First-principles data

[SevenNet-0 (machine-learned potential)] Sn3SiGe5C9 (space group P31m, trigonal): volume = 13.5 Å³ per atom
[PBE+D3(BJ)] zinc-blende AlP (space group F-43m): volume = 20.3 Å³ per atom
[PET-OMAD-S (machine-learned potential)] CuGaSSe (space group Cc, monoclinic): volume = 19.8 Å³ per atom
[DFT-r2SCAN] CsKAgInBr6 (space group F-43m, cubic): volume = 33.3 Å³ per atom
[WC] L10 AgAu: volume = 17.0 Å³ per atom
[PET-OMat-S (machine-learned potential)] ordered InAs0.25P0.75 (space group P-43m, cubic): volume = 27.2 Å³ per atom
[DFT-PBEsol] Ga2NP (space group R3m, rhombohedral): volume = 15.5 Å³ per atom
[SevenNet-l3i5 (machine-learned potential)] ordered Mg0.25Cd0.25Zn0.5O (space group P3m1, trigonal): volume = 13.4 Å³ per atom
[SevenNet-0 (machine-learned potential)] Co3NiB2 (space group Fmm2, orthorhombic): volume = 8.7 Å³ per atom
[GFN1-xTB (tight binding)] In3Ga3AsP5 (space group Cm, monoclinic): volume = 24.2 Å³ per atom
[PET-OMat-S (machine-learned potential)] HfNb2VO8 (space group Pmmm, orthorhombic): volume = 12.1 Å³ per atom
[DFT-PBEsol] BiTiO3 (space group R-3c, rhombohedral): volume = 11.9 Å³ per atom
[rev-vdW-DF2] Cs2Pd2PtSe4 (space group Fmmm): volume = 29.2 Å³ per atom
[revPBE] L12 CuPt3 (space group Pm-3m, cubic): volume = 15.0 Å³ per atom
[DFT-PBEsol] Ni3Fe (space group Pmmn, orthorhombic): volume = 10.6 Å³ per atom; vs expt.: Ni3Fe (Pm-3m): volume = 11.14 Å³/atom (diffraction)
[PBE+D3(BJ)] TiVZn6 (space group P4/mmm): volume = 13.8 Å³ per atom